We ran r2SCAN on zirconium monosulfide [P6_3/mmc] and found that its C11 is 198 GPa, its C12 is 126 GPa, its C13 is 94.5 GPa, its C33 is 299 GPa and its C44 is 153 GPa. We ran r2SCAN on Rb2CoBeH6 (rubidium cobalt beryllium hydride) [P-3m1] and found that its Co magnetic moment is 0.74 μB. When Ca2RhCu3Ga4 [P-4m2] is calculated with r2SCAN, the average Bader charge of Ca is 1.40 e, the average Bader charge of Rh is -0.83 e, the average Bader charge of Cu is -0.51 e and the average Bader charge of Ga is -0.11 e. We ran r2SCAN + spin-orbit coupling on MgSnTe2 (magnesium tin telluride) [P3m1] and found that its spin-orbit-induced spin splitting in the valence band is 200 meV, its spin-orbit-induced spin splitting in the conduction band is 74 meV and its conduction band spin splitting parameter αc is 1.1 eV Å. We ran r2SCAN+rVV10 on C14Cl10 [P-1] and found that its volume per atom is 16.7 Å³ per atom. Experimentally, C14Cl10 (P-1) has a volume of 17.00 Å³/atom (100 K, diffraction). When PdPt2AuO6 (palladium platinum gold oxide) [Cmmm] is calculated with r2SCAN, the volume per atom is 11.8 Å³ per atom. When Cs3Cd2PaO6 (cesium cadmium protactinium oxide) [P-3m1] is calculated with r2SCAN, the theoretical Eg (direct) is 2.35 eV and the theoretical band-gap energy (incl. SOC) is 1.90 eV. We ran r2SCAN on Pb2EuAl3O8 (lead europium aluminum oxide) [Pn-3m] and found that its Eu 4f orbital occupancy per atom is 6.2, its barycentre of the filled part of the Eu 4f band referenced to the valence band edge Ev is -0.93 eV, its Al 3p orbital occupancy per atom is 0.7, its barycentre of the filled part of the Al 3p band referenced to the valence band edge Ev is -3.48 eV, its O 2p orbital occupancy per atom is 5.1 and its barycentre of the filled part of the O 2p band referenced to the valence band edge Ev is -2.35 eV. We ran r2SCAN+rVV10 shifted to the HSE06 gap on SrCu2GeSe4 [Pmn2_1] and found that its refractive index n along [100] at λ = 589 nm is 3.19, its index of refraction for b-polarized light (589 nm) is 3.10 and its n (E ∥ c, λ = 589 nm) is 3.42. When Hf4Fe3Ir intermetallic [Pmmm] is calculated with r2SCAN, the bulk modulus K is 172 GPa. When C20H36Sn2 [P-1] is calculated with r2SCAN+rVV10 shifted to the HSE06 gap, the static index of refraction (electronic only) is 1.76, the high-frequency dielectric constant is 3.09, the refractive index n (λ = 589 nm) is 1.81, the double refraction at long wavelengths is 0.176, the optical anisotropy Δn (589 nm) is 0.223 and the νd is 20. When Ti2Ta4Si3C3 [C2/c] is calculated with r2SCAN, the free-carrier plasma frequency is 4.39 eV, the Fermi velocity vF (rms) is 4.52 ×10⁵ m/s, the figure of merit ρ0λ is 13.3 ×10⁻¹⁶ Ω m², the lowest plasma frequency ωp is 3.74 eV, the maximum plasma energy ħω_p is 4.74 eV and the ρλ product along the best axis is 11.9 ×10⁻¹⁶ Ω m².